Computed values

| compound | symmetry | system | functional | remark | ionization potential [eV] | lab value |
|---|---|---|---|---|---|---|
| MgZnO₂ (112̄0) surface | P3m1, No. 156 | 4.9 Å thick film | HSE06@PBE | - | 7.14 | - |
| GeSb2Se4 | - | sheet | r²SCAN | doubtful | 5.81 | - |
| HfSSe | C2/m | sheet, 2 layers | r²SCAN+rVV10 | - | 6.17 | - |
| hexagonal cadmium telluride (101̄0) surface | - | 7.9 Å thick film | HSE06@PBE | - | 5.68 | CdTe (F-43m): ionisation energy = 5.8 eV |
| tin dioxide (0001) surface | P3₂21, No. 154 | 10.4 Å thick film | PBE | - | 7.07 | SnO2 (P42/mnm): ionisation energy = 8.6 eV |
| beryllium chloride | P3̄m1, No. 164 | atomically thin sheet, 4-layer-thick film | HSE06@PBE | - | 8.47 | - |
| Al₅GaSb₆ (0 1 0) surface | Cm, No. 8 | 19.8 Å thick film | r²SCAN | - | 4.99 | - |
| Cs2SnI6 | Fm-3m | (111) surface, 20.0 Å film | PBEsol | - | 5.62 | Cs2SnI6 (Fm-3m): ionisation energy = 5.94 eV (powder, 300 K, UPS) |